DFT (r2SCAN) run on Rb2PuCl6 (space group P-3m1) finished: highest spin moment of any atom = 4.325 μB
DFT-PBEsol run on spinel Sc₂MnS₄ (remark: not the ground state) finished: highest spin moment of any atom = 4.098 μB; vs experiment: ordered moment = 5.27 μB (cubic spinel, single crystal, for Mn, 1.38 K, single-crystal neutron diffraction refinement)
OFR2 run on Al₄P₃As (space group Amm2, #38), neutral V_{P} (site 1 of 4), 32-atom cell finished: highest spin moment of any atom = 0.063 μB
hybrid DFT (HSE06) run on CrTi₂ZrN₄ (space group P4/mmm, #123), Sn_{Zr}, 1 in 4 finished: highest spin moment of any atom = 2.679 μB
HISS run on hexagonal cesium vanadium trichloride (space group P6₃/mmc, #194) (remark: not the ground state) finished: highest spin moment of any atom = 2.665 μB; vs experiment: ordered moment = 1.97 μB (for V, extrapolated to 0 K, by neutron scattering)
hybrid DFT (HSE06) run on CsGdTe₄ (space group P4/nbm, #125), (1 0 0) surface plane, 13.5 Å film finished: highest spin moment of any atom = 7.103 μB
HISS run on Tl₂ReCl₂Br₄ (space group C2/m, #12), (1 1 0) surface plane, 5.7 Å film (remark: not the ground state) finished: highest spin moment of any atom = 2.190 μB
r2SCANh run on Ca₂RuCuO₆ (space group R3, #146) (remark: doubtful) finished: highest spin moment of any atom = 1.852 μB
hybrid DFT (HSE06) run on Ba₃SiO₅ (tribarium silicate) (space group I4/mcm, #140), Ru_{Si}, 1 in 4 (remark: doubtful: differences from other cells or methods may come from unequal k-meshes, smearings or other settings) finished: highest spin moment of any atom = 1.043 μB
DFT (r2SCAN) run on Mn2CuAs2O8 (space group P-1), (001) surface, 12.3 Å film finished: highest spin moment of any atom = 4.310 μB
PBEsol+U run on VMo₂CrO₆ (space group R3, #146) (remark: doubtful) finished: highest spin moment of any atom = 2.630 μB
hybrid DFT (HSE06) run on CrSeBr (chromium selenide bromide) (space group P3m1, #156), two-dimensional (2D) nanosheet, 3 layers finished: highest spin moment of any atom = 3.223 μB
r2SCAN+rVV10 run on MgMnBi₂S₄Br₂ (space group C2/m, #12), (1 0 0) surface plane, 12.5 Å film (remark: not the ground state) finished: highest spin moment of any atom = 4.452 μB
DFT (LDA) run on RbGeVCl₆ (space group P312, #149) finished: highest spin moment of any atom = 1.877 μB
HSE06+D3(BJ) run on CuSO₄ (copper sulfate) (space group P2₁/m, #11), two-dimensional (2D) nanosheet, 1 layer (remark: not the ground state) finished: highest spin moment of any atom = 0.751 μB
r2SCAN-L run on PdRuF₆ (space group R3̄, #148), Os_{Ru}, 1 in 4 finished: highest spin moment of any atom = 1.458 μB
HLE16 run on BaOsF₆ (space group R3̄m, #166) finished: highest spin moment of any atom = 1.697 μB
hybrid DFT (HSE06) run on Ca2CoTeO6 (space group P21/c), (010) surface, 5.6 Å film finished: highest spin moment of any atom = 2.822 μB
TASK run on BaMnPtO₆ (space group P312, #149) finished: highest spin moment of any atom = 2.872 μB
hybrid DFT (HSE06) run on Cr₄SnSe₈ (space group R3̄m, #166) finished: highest spin moment of any atom = 3.048 μB
HSE03 run on CrGeO₄ (space group I4₁md, #109) finished: highest spin moment of any atom = 1.884 μB
DFT (r2SCAN) run on Cs₂U₂O₇ (cesium diuranate) (space group C2/m, #12), neutral V_{U}, 33-atom cell finished: highest spin moment of any atom = 0.385 μB
hybrid DFT (HSE06) run on CoNi4Ag3 (space group Cmmm) finished: highest spin moment of any atom = 2.021 μB
DFT (r2SCAN) run on CdCo₂F₆ (space group P3̄1m, #162), (101̄0) surface plane, 13.4 Å film (remark: doubtful: the cell isn't fully relaxed) finished: highest spin moment of any atom = 2.695 μB